Formula  Symmetry  System  Theory  Remark  Result  expt.
LiCu2Pd2In  Imm2, No. 44  1 + 1 superlattice  vdW-DF  -  density of electronic states g(E) within roughly 0.4 eV on either side of the Fermi level 0.289 states/eV per atom  -
Sr2MgH6  P-3m1, No. 164  -  GGA-PBEsol  -  ΔHf -0.49 eV per atom  -
NaAgCd2In2S6  Pm  1 + 1 superlattice  r²SCAN  -  ΔHf -0.79 eV per atom  -
B2AsP  P-4m2, No. 115  3 + 3 superlattice  DD-PBE0  -  computed energy band gap 1.39 eV  -
FePd2Cu  P4/mmm  -  WC  -  net magnetic moment μ 0.86 μ_B/atom  -
MnRh  Pm-3m  -  LDA  -  density of electronic states g(E) within roughly 0.4 eV on either side of the Fermi level 0.884 states/eV per atom; spin polarization near the Fermi level 53.88 %; largest on-site spin moment 3.259 μB  MnRh (tetragonal CuAu (L1_0) type, P4/mmm): ordered moment = 2.3 μB (for Mn, 77 K, neutron diffraction)
Nb2CoIrSi2  P-4m2, No. 115  1 + 1 superlattice  r²SCAN  -  ΔHf -0.73 eV per atom  -
AgAuIn4  P-6m2  3 + 3 superlattice  HSE  -  computed energy band gap 0.00 eV  -
SnBiSe3  P21/m  -  HSE  -  density of electronic states g(E) within roughly 0.4 eV on either side of the Fermi level 0.341 states/eV per atom  -
V4MnCrAl2  Pmmm, No. 47  2 + 2 superlattice  GGA-PBEsol  -  computed energy band gap 0.00 eV  -
MnCo2Sn  Fm-3m, No. 225  -  WC  -  density of electronic states g(E) within roughly 0.4 eV on either side of the Fermi level 0.428 states/eV per atom; spin polarization near the Fermi level 53.35 %; largest on-site spin moment 3.029 μB  ordered moment = 4 μB (L2_1, for Mn)
BaMgO4  C2, No. 5  -  r²SCAN  -  CBM effective mass 1.23 m_e  -
AuAlSn  P42/mmc  1 + 1 superlattice  r²SCAN  -  Debye temperature derived from elastic moduli 174.5 K  -
TaNi3AlGa  Pmmm, No. 47  1 + 1 superlattice  r²SCAN  -  density of electronic states g(E) within roughly 0.4 eV on either side of the Fermi level 0.642 states/eV per atom  -
TaVPd  P4mm, No. 99  1 + 1 superlattice  PET-OMat-S (machine-learned potential)  -  G_Hill 53.61 GPa; aggregate Young's modulus Y (VRH) 146.3 GPa; largest normal-mode wavenumber at the simulation cell's Brillouin-zone center 249.4 cm^-1; VRH Poisson's ratio 0.365; aggregate compressional wave velocity VP 4.593 km/s; transverse wave speed cT in a polycrystalline solid 2.119 km/s  -
CdInBiSe  R3m, No. 160  -  GGA-PBEsol  -  ΔHf -0.21 eV per atom  -
Ru2BC  P-6m2  2 + 2 superlattice  GGA-PBEsol  -  atomic volume 9.8 A^3/atom  -
Nb2B3  Cmcm, No. 63  -  r²SCAN  doubtful: it includes the strain energy of another functional's geometry  ΔHf -0.82 eV per atom  -
rutile NbO2  P42/mnm  -  MACE-MPA-0 (machine-learned potential)  -  atomic volume 12.2 A^3/atom  NbO2 (I41/a): volume = 11.72 Å³/atom (diffraction)
BaSrMg2O8  C2  2 + 2 superlattice  MACE-MPA-0 (machine-learned potential)  -  ΔHf -1.76 eV per atom  -
epsilon carbide (Fe3C)  -  -  SevenNet-l3i5 (machine-learned potential)  -  atomic volume 10.1 A^3/atom  Fe3C (Pnma): volume = 9.67 Å³/atom (140 K, diffraction)
TaNbB4  P6/mmm, No. 191  1 + 1 superlattice  WC+SOC  -  density of electronic states g(E) within roughly 0.4 eV on either side of the Fermi level 0.332 states/eV per atom  -
La2Ni2SnSiN2  P21/m, No. 11  2 + 2 superlattice  r2SCAN-L  -  density of electronic states g(E) within roughly 0.4 eV on either side of the Fermi level 0.427 states/eV per atom  -
hexagonal cadmium(II) telluride  -  -  Stillinger-Weber (force field)  -  bulk modulus B 43 GPa  CdTe (zincblende, F-43m): bulk modulus = 42.5 GPa (ultrasonic)